DFT results

Within MACE-MPA-0 (machine-learned potential), AlIn2P2As (I-4m2, #119) is found to have a wavenumber of the lowest-lying optical phonon at the Brillouin zone centre (negative if imaginary) of 61.17 cm^-1.
Within DFT-PBEsol, β-sodium disulfide is found to have a cell volume per atom of 21.6 Å³/atom. Experiment gives NaS (R-3m) a volume of 26.23 Å³/atom (diffraction).
Within DFT-PBEsol, Zn2SSe (P3m1, #156) ((0001) plane strained biaxially by +0.8%) is found to have an average electron effective mass of 0.13 m_0.
Within DFT-PBE, Nb2Ti3N5 (R-3m, #166) (under 3 GPa) is found to have a cell volume per atom of 10.0 Å³/atom.
Within DFT-PBE, MoTaN2 (P-6m2) is found to have a theoretical density of 12.07 g cm⁻³, an avg. NN distance r_NN of 2.195 Å, a cell parameter a of 2.958 Å, a c-axis length of 5.534 Å and a Ta-site bond length averaged over the 6 nearest neighbours of 2.203 Å.
Cu2CsI3 (Cmcm, #63) ((010) plane strained biaxially by +2.25%) was studied in DFT (r2SCAN), where its longest Cs bond length in the first coordination shell equals 4.125 Å.
Within DFT-PBE, MgZn5O6 (Cm) (-3.6% biaxial strain in the (001) plane, other dimensions held) is found to have a computed lowest direct bandgap of 1.130 eV.
Within DFT (r2SCAN), Sc2YN3 (Cmcm, #63) (-0.75% axial strain in the [010] direction) is found to have a computed energy gap of 0.91 eV.
wurtzite cadmium selenide was studied in DFT-PBEsol, where its shear modulus (VRH average) equals 14.81 GPa, its VRH-averaged elastic modulus E equals 40.58 GPa, its elastic tensor component C11 equals 72.96 GPa, its elastic tensor component C12 equals 44.47 GPa and its elastic tensor component C13 equals 37.97 GPa. When it is measured, the shear modulus is 15.3 GPa, the Young's modulus is 50 GPa, the C11 is 74.1 GPa, the C12 is 45.2 GPa (hexagonal, point group 6mm, single crystal) and the C13 is 39.3 GPa (at room temperature, on a single crystal).
CdAu3 (Pm-3m, #221) was studied in DFT-PBEsol, where its ΔH_f equals -0.13 eV per atom.
Within PBE+D3(BJ), Ga3InSe3S (P3m1, #156) ((0001) plane strained biaxially by -0.8%) is found to have an E(ε) − E(0) of 1.114 meV atom⁻¹ and a ⟨σ_∥⟩ (tension positive) of -0.840 GPa.
In2O (indium(I) oxide) (Pn-3m, #224) was studied in MS2, where its cell volume per atom equals 20.9 Å³/atom.
Within DFT-PBE, CdZnTe2 (P-4m2) (-1.6% uniaxial strain along [001]) is found to have a strain averaged over the two transverse directions of 0.609 %.
SiO2 (silicon dioxide) (C222_1, #20) (+2% axial strain in the [001] direction) was studied in WC, where its E(ε) − E(0) equals 0.612 meV atom⁻¹ and its uniaxial normal stress (compression negative) equals 0.856 GPa.
Within DFT (LDA), Pb3Si3CGe5 (P3m1, #156) is found to have a density of states within about 0.4 eV of the Fermi energy of 0.177 states/eV per atom.
Co2FeAl (Cmcm) was studied in DFT-PBE (remark: doubtful: it includes the strain energy of another functional's geometry), where its ΔE relative to the Cmmm ordered structure (50% unlike pairs) equals -13.41 meV atom⁻¹.
Within DFT (r2SCAN), BaSrTi2O6 (I4mm) (+1.2% biaxial strain in the (001) plane) is found to have a relative change in the (001) interplanar spacing of -1.219 %.
A freestanding sheet of MoTiTe4 (constrained to the WMoTe4 lattice) was studied in DFT-PBE, where its avg. NN distance r_NN equals 2.749 Å, its height difference Δz between the highest and lowest atoms equals 3.670 Å and its Ti-site bond length averaged over the 8 nearest neighbours equals 2.939 Å.
Pt2NbSc (Amm2, #38) was studied in DFT-PBEsol, where its theoretical density equals 13.02 g cm⁻³, its avg. NN distance r_NN equals 2.691 Å, its cell parameter a equals 4.534 Å, its b-axis length equals 2.897 Å, its c-axis length equals 10.25 Å and its Nb-site bond length averaged over the 9 nearest neighbours equals 2.803 Å.
Within DFT-PBEsol, CuNa2LiS2 (P-6m2, #187) is found to have an average electron effective mass of 0.14 m_0.
TiSi2O6 (C2, #5) ((001) plane strained biaxially by -1.6%) was studied in PBE0, where its computed energy gap equals 6.88 eV.
Within PBE+D3(BJ), MoWN2Br2 (P-6m2, #187) (under 5 GPa) is found to have a density of states within about 0.2 eV of the Fermi energy of 0.655 states/eV per atom.
Within PW91, Al2PAs (R3m) is found to have a harmonic mean of the directional hole effective masses of 0.278 m_0.
CuNi2Ir (P4/mmm, #123) was studied in MACE-MPA-0 (machine-learned potential), where its energy relative to the Pmmm ordering equals 49.12 meV atom⁻¹.